Calculated properties

At the PBE+D3(BJ) level, a two-dimensional (2D) nanosheet of InNbP2Br2 (Pm, No. 6) (1 monolayer) shows a calculated smallest direct gap of 0.742 eV.

At the DFT-HSE06 level, a two-dimensional (2D) nanosheet of InTe (indium(II) telluride) (P6_3/mmc, No. 194) (2L) shows a calculated smallest direct gap of 1.748 eV. Experimentally, InTe (P63/mmc) has a band gap of 1.8 eV (film, 2 layers, scanning tunnelling spectroscopy).

According to DFT-PBE, the (1 1 0) facet of zinc-blende Si0.5Ge0.5 (slab thickness 11.9 Å, H-passivated) has a calculated smallest direct gap of 1.023 eV.

At the HSE06@PBE level, a two-dimensional (2D) nanosheet of ordered SnSe1.25S0.75 (Cm, No. 8) (1 monolayer) shows a calculated smallest direct gap of 1.658 eV.

According to HSE06@PBE, the (010) surface of LiInSe2 (Pna21) (8.4 Å film) has a calculated smallest direct gap of 2.793 eV. In experiments on bulk LiInSe2 (Pna21), the band gap is 2.83 eV (298 K).

At the PBE0 level, the (100) surface of In3P2As (Imm2) (8.4 Å film) shows a calculated smallest direct gap of 2.484 eV.

According to DFT-HSE06, the (0 1 0) facet of LuTaO4 (lutetium orthotantalate) (Pc, No. 7) (5.0 Å thick film) has a calculated smallest direct gap of 5.697 eV.

According to DFT-PBEsol, the (100) surface of GaPO4 (I-4) (9.9 Å film) has a calculated smallest direct gap of 3.251 eV. Measurements on bulk GaPO4 (P3121) find a band gap of 7.1 eV.

At the HSEsol level, a two-dimensional (2D) nanosheet of 1T-stannic selenide (4L) shows a calculated smallest direct gap of 1.496 eV. Experimentally, bulk SnSe2 (CdI2 type (C6), P-3m1) has a smallest direct gap of 1.62 eV (direct transition, optical absorption).

At the PBE0@PBE level, the (100) surface of θ-Al2O3 (C2/m) (5.8 Å film) shows a calculated smallest direct gap of 6.754 eV. Measurements on bulk Al2O3 (R-3c) find a band gap of 8.8 eV.

According to DFT-r2SCAN, the (1 1 0) facet of SnPtSe4 (Imma, No. 74) (8.2 Å thick film) has a calculated smallest direct gap of 0.472 eV.

At the DFT-HSE06 level, Al2PSb (R3m) shows a calculated smallest direct gap of 1.119 eV.

According to DFT-PBE, the (1 1 0) facet of zinc-blende Si0.5Sn0.5 (slab thickness 4.3 Å, H-passivated) has a calculated smallest direct gap of 2.001 eV.

According to SCAN, a two-dimensional (2D) nanosheet of SiS2 (silicon(IV) sulfide) (P2_1/c, No. 14) (2L) has a calculated smallest direct gap of 3.696 eV.

According to HSE06@PBE, a two-dimensional (2D) nanosheet of Si4H (F-terminated in place of the outermost H) has a calculated smallest direct gap of 2.202 eV.

At the HSE06@PBE level, the (0 0 1) facet of Zn2Te3O8 (C2/c, No. 15) (11.5 Å thick film) shows a calculated smallest direct gap of 4.873 eV.